formula & symmetry & case & functional & remark & result & expt. \\
\hline
4H-Si & P6$_3$/mmc & - & GFN1-xTB (tight binding) & - & cell volume per atom 22.0 A^3/atom & Si (Fd-3m): volume = 20.02 Å³/atom (diffraction) \\
MoW$_3$Se$_5$Te$_3$ & P3m1 & - & rev-vdW-DF2 & - & lattice parameter a 3.386 Å; cell length c 26.95 Å; D$_{calc}$ 8.841 g cm⁻³; mean distance to the closest neighbouring atom 2.611 Å; minimum first-shell coordination distance d$_{min}$ of W 2.563 Å; distance from tungsten to the furthest atom in its first coordination sphere 2.716 Å & - \\
Na$_2$O & Pn$\bar{3}$m & - & GGA-PBEsol & - & cell volume per atom 20.9 A^3/atom & Na2O (Fm-3m): volume = 14.25 Å³/atom (diffraction) \\
ordered Hf$_{0.75}$Zr$_{0.25}$O$_2$ & I$\bar{4}$2m & -2% uniaxial strain along [001] & GGA-PBEsol & - & lattice parameter a 5.047 Å; cell length c 10.08 Å; D$_{calc}$ 9.761 g cm⁻³; mean distance to the closest neighbouring atom 2.068 Å; minimum first-shell coordination distance d$_{min}$ of O 2.064 Å; distance from oxygen to the furthest atom in its first coordination sphere 2.569 Å & - \\
Hf2GeSiO8 & I-4m2 & - & RPBE & doubtful: it includes the strain energy of another functional's geometry & heat of formation -2.59 eV per atom & - \\
Sr4Al2TaNbO12 & I4/mmm & - & r2SCAN+rVV10 & - & incompressibility 188 GPa & - \\
CrB-type CaSi & - & - & r²SCAN & - & lattice parameter a 4.549 Å; b-axis length 10.71 Å; cell length c 3.904 Å; D$_{calc}$ 2.381 g cm⁻³; mean distance to the closest neighbouring atom 2.766 Å & a = 4.59, b = 10.795, c = 3.91 Å (diffraction, on the paper's own axes), density = 2.39 g/cm³ (orthorhombic, 298 K) \\
Zr$_4$CSb$_4$ & I4/mmm & - & PET-OMAD-S (machine-learned potential) & - & cell volume per atom 29.9 A^3/atom & - \\
cubic double perovskite NbYBa$_2$O$_6$ & - & - & PET-OMat-S (machine-learned potential) & - & Voigt–Reuss–Hill shear modulus 76.68 GPa; polycrystalline Young's modulus (Hill) 192.9 GPa; c$_{11}$ 260.4 GPa; c$_{12}$ 69.07 GPa; c$_{44}$ 66.10 GPa; Poisson's ratio (Voigt–Reuss–Hill average) 0.258 & Young's modulus = 217 GPa (nanoindentation) \\
LuSF & R-3m & - & SevenNet-l3i5 (machine-learned potential) & - & heat of formation -2.99 eV per atom & - \\
Fe$_2$AsI & P$\bar{6}$m2 & - & PET-OMat-S (machine-learned potential) & - & c$_{44}$ 6.35 GPa; Poisson's ratio (Voigt–Reuss–Hill average) 0.337 & - \\
Mg3HgSTe3 & Pmm2 & -1% uniaxial strain along [100] & vdW-DF2 & - & harmonic average of the effective mass of holes over crystal directions 0.345 m_e & - \\